Simulation summary

We ran DFT-HSE06 on Be3Ga7AlI16 in P1 and found that its calculated band gap Eg is 2.87 eV. When α-yttrium sulfofluoride is calculated with DFT-r2SCAN, the magnetic moment per atom is 0.00 μ_B/atom. When spinel ZnGa2O4 in Fd-3m is calculated with a hybrid's calculation of manganese's light (HSE06 ΔSCF on r2SCAN+U's structure, scaled to measurement), the luminescence energy of divalent manganese is 2.42 eV. We ran r2SCAN+rVV10 on vanadinite (Pb5V3O12Cl) and found that its formation energy is -2.09 eV atom⁻¹. We ran DFT-r2SCAN on ThCr2Si2-type BaCo2As2 (spin-unpolarized) and found that its V/N is 19.3 Å^3/atom. We ran DFT-PBE on ScNb4 in P4/nmm and found that its V/N is 19.4 Å^3/atom. When MoSiB in Cmcm is calculated with DFT-PBE, the magnetic moment per atom is 0.00 μ_B/atom. We ran r2SCAN+U on gillespite-type CaCrSi4O10 and found that its crystal density is 2.93 g/cm^3 and its E_compound − E_competing phases is 24 meV atom⁻¹. We ran r2SCAN on Ga-doped Ge with a doping level of 10^20.4 cm⁻³ and a growth temperature of 900 °C (remark: in holes, at the solubility limit) and found that its doping limit in cm⁻³ (log10) is 20.94. When CaAgSF in Ibca is calculated with DFT-r2SCAN, the magnetic moment per atom is 0.00 μ_B/atom. When ThClF3 in Pnma is calculated with r2SCAN+rVV10, the calculated smallest direct gap is 4.84 eV. When sodium hexahydroaluminate in P2_1/c is calculated with DFT-r2SCAN, the crystal density is 1.52 g/cm^3, the E_compound − E_competing phases is -13 meV atom⁻¹ and the crystal binding energy relative to isolated atoms is 2.35 eV atom⁻¹. Experimentally, it has a density of 1.45 g/cm³.